Simulation summary

AgAl3 in C2/m, (100) surface, 4.8 Å film / PBE (remark: doubtful: the k-mesh, or the interpolation on it, may be too coarse) / density of states within about 0.2 eV of the Fermi level 0.603 states/eV per atom
Ba-Sr-Hg compound BaSr2Hg3 in P-3m1, No. 164 / PBEsol+D3(BJ) / formation energy -0.60 eV/atom
fcc aluminum / PET-MAD-S 1.6 (machine-learned potential) / volume 15.9 Å³/atom; vs lab value: volume 16.41 Å³/atom (diffraction)
HfZrS3Se in P3m1, No. 156, v_S (q = 0) (site 2 of 3), 24-atom cell, from the pure elements / PET-OMat-S+D3(BJ) (machine-learned potential) / formation energy 4.02 eV
aluminum indium gallium antimonide Al2InGa3Sb6 in Cm, No. 8, (010)-oriented surface, 6.6 Å film / LAK / ionization energy 4.87 eV
Ta-Cu compound TaCu in R-3m, No. 166, (10-10)-oriented surface, 4.0 Å film / PBEsol / work function 4.26 eV
zirconium ditelluride in P-3m1, No. 164, 2D sheet, 3 layers / LDA / density of states within about 0.2 eV of the Fermi level 0.338 states/eV per atom
2H-tungsten diselenide, Se_W (q = 0), 24-atom cell / r²SCANh (remark: doubtful) / net spin moment of the cell 0.500 μB / largest spin moment on one atom 0.093 μB